Computed values

[DFT (r2SCAN)] diamond-cubic Ge: calculated lowest direct bandgap = 0.371 eV
[DFT (r2SCAN)] Bi3GaSe3Te3, sheet, on the lattice of Bi3SbSe3Te3: calculated lowest direct bandgap = 1.050 eV
[r²SCAN+rVV10] TiS₂ (space group P-3m1): V/N = 19.2 A^3/atom [observed: volume 18.96 Å³/atom (diffraction)]
[DFT (PBEsol)] Cd₃PSb (space group Pmm2), -0.5% isotropic strain within the (001) plane: calculated energy band gap = 0.00 eV
[vdW-DF] IrCo5 (space group Amm2), at 1.5 GPa: D(E) averaged from about 0.2 eV below to about 0.2 eV above EF = 1.101 states/eV per atom, spin polarisation near the Fermi level = -25.24 %, highest spin moment of any atom = 1.720 Bohr magnetons
[DFT (PBEsol)] Fe₃PtNi (space group P4mm), +2.4% strain along [001], no Poisson relaxation: calculated energy band gap = 0.00 eV
[vdW-DF-C09] Ge₂SbGaTe₅ (space group P3m1), -1% isotropic strain within the (0001) plane: V/N = 28.1 A^3/atom
[DFT-LDA] CdZn3O4 (space group P-4m2): calculated lowest direct bandgap = 0.329 eV [observed: CdZn3O4 (alloy, P63mc): band gap 2.46 eV (film, near-band-edge luminescence)]